Computed values

At the PET-MAD-S 1.6 (machine-learned potential) level, orthorhombic CdGeLi2S2Te2 (Fmm2) shows a lowest q = 0 optical phonon frequency ν_opt (minus sign if imaginary) of 50.38 cm-1.
At the MS2 level, trigonal ordered In0.25Al0.75Sb0.5P0.5 (P3m1) shows a calculated Eg^dir of 0.630 eV.
At the EAM (force field) level, monoclinic Cu4Pt intermetallic (C2/m) shows a bulk modulus B of 155 GPa.
According to PBEsol, orthorhombic Y2RhCdAl4 intermetallic (Amm2) has a volume of 19 Å3/atom.
According to LDA, HfPdCuSn (F-43m) has a volume of 16 Å3/atom.
At the r²SCAN level, triclinic Al2SeTe3Zn (P1) (ε_[001] = -1.5%, uniaxial) shows a strain energy Es of 1.230 meV/atom and an axial stress under uniaxial loading (tensile positive) of -0.895 GPa.
At the PBEsol+DMFT level, monoclinic Br2FeH4O2 (C2/m) shows a largest long-lived d-shell local moment in the paramagnetic state of 3.849 μB and a largest instantaneous d-shell magnetic moment of 3.870 μB.
According to PBEsol, tetragonal AgCuSnTe4Zn (I-4) has a heat of formation of -0.2 eV atom⁻¹.
At the PBEsol level, Sc2SiTe (R-3m) (remark: without LO-TO splitting) shows a highest phonon wavenumber at q = 0 (without LO–TO splitting) of 322 cm-1.
According to HSE06, trigonal strontium calcium telluride SrCa2Te3 (P-3m1) has a calculated electronic band gap of 2.4 eV.
At the r²SCAN+D3(BJ)-ATM level, cubic AsB (F-43m) (ε_[001] = +3%, uniaxial) shows a volume of 14 Å3/atom. Experimentally, unstrained AsB (F-43m) has a volume of 13.63 Å³/atom (diffraction).
According to PBEsol, rhombohedral AsLaScTe (R3m) has an electrical resistivity at 300 K of 54 μΩ cm.